Calculated properties

When Li2PtIn (F-43m) is calculated with PBEsol, the volume is 15.6 Å³ per atom.
When MgO2 (magnesium peroxide) (Cmcm) is calculated with PBEsol, the volume is 10.2 Å³ per atom.
We ran PBEsol on HfZrGe2Sb2 (Imma) and found that its volume is 20.4 Å³ per atom.
We ran vdW-DF-cx on W2Rh2CuAl3 (P4mm) and found that its volume is 14.5 Å³ per atom.
We ran PBEsol on TaV3CN (Imm2) and found that its volume is 11.6 Å³ per atom.
When SrBiO3 (R-3) is calculated with PBEsol+D3(BJ), the volume is 15.7 Å³ per atom. As measured, SrBiO3 (P21/c) has a volume of 15.38 Å³/atom (diffraction).
We ran PBEsol on WSi (P4/nmm) and found that its volume is 13.9 Å³ per atom.
We ran PBEsol on SrCa3N2F2 (R-3m) and found that its volume is 16.0 Å³ per atom.